When a LaAlO$_3$(1 0 0) slab (space group I4/mcm) (8.1 Å thick) is calculated with HSE06@PBE, the calculated direct band gap is 5.625 eV. As measured, bulk LaAlO3 (R-3c) has a band gap of 5.6 eV (single crystal, optical measurement).

When a 2D form of alpha-SnSe (1 ML) is calculated with LDA, the calculated direct band gap is 0.862 eV. In the lab, bulk SnSe (orthorhombic (GeS-type, Pnma)) shows a smallest direct gap of 1.07 eV (single crystal, 20 K, photoreflectance).

We ran HSE06@PBE on the (010) surface of MgZn3O4 (space group Amm2) (11.9 Å film) and found that its calculated direct band gap is 0.204 eV. In the lab, Mg0.25Zn0.75O (alloy, wurtzite, P63mc) shows a band gap of 3.8 eV (film, 300 K, optical absorption).

We ran HSE06@PBE on a rock-salt NaBr(0 0 1) slab (space group Fm$\bar{3}$m) (8.9 Å thick) and found that its calculated direct band gap is 5.404 eV. Experimentally, bulk NaBr (Fm-3m) has a band gap of 7.7 eV (single crystal).

When an InGaAlAs$_3$(11$\bar{2}$0) slab (space group P3m1) (4.1 Å thick) is calculated with HSE06, the calculated direct band gap is 2.542 eV.

We ran HSE06@PBE on a sheet of Bi4SSeTe4 (space group C2/m) (1 layer) and found that its calculated direct band gap is 1.780 eV.

We ran GGA-PBEsol on the (1 0 0) facet of tetragonal ordered CsIn0.5Al0.5Br2Cl (space group I4/mmm) (15.8 Å slab) (remark: doubtful: the cells may differ in a second way, such as a distortion that only some of them made, so their differences needn't come from the stated change) and found that its calculated direct band gap is 3.331 eV.

We ran GGA-PBE on a ZnHgSTe(11$\bar{2}$0) slab (space group R3m) (4.3 Å thick) and found that its calculated direct band gap is 1.650 eV.

When an Al$_4$N$_3$F$_3$(1 0 0) slab (space group C2) (16.2 Å thick) is calculated with PBE+D3(BJ), the calculated direct band gap is 1.740 eV.

We ran LAK on a (11$\bar{2}$0) surface slab of ScAlN$_2$ (≈8-Å-thick layer, film plane {110} in the underlying cubic frame) and found that its calculated direct band gap is 1.328 eV.

When a (110) surface slab of Na$_2$Se (approx. thickness 10 Å, Li instead of the outermost Na) is calculated with GGA-PBE, the calculated direct band gap is 2.381 eV.

When antifluorite K$_2$PtBr$_6$ is calculated with HSE06@PBE, the calculated direct band gap is 2.097 eV.

When the (010) surface of GaAlAs2 (space group Cm) (4.0 Å film) is calculated with GGA-PBE, the calculated direct band gap is 1.997 eV.

We ran GGA-PBE on a matlockite-type SrFCl(1 0 0) slab (space group P4/nmm) (8.3 Å thick) and found that its calculated direct band gap is 5.146 eV.

We ran PBE+D3(BJ) on a 2D form of Hf$_2$TiS$_6$ (space group C2/m) (1 ML) and found that its calculated direct band gap is 0.583 eV.

We ran HSE06@PBE on a (1 0 0)-oriented surface of cassiterite (SnO$_2$) (11.9 Å thick) and found that its calculated direct band gap is 3.141 eV. Experiment gives bulk SnO2 (P42/mnm) a band gap of 3.6 eV (bulk).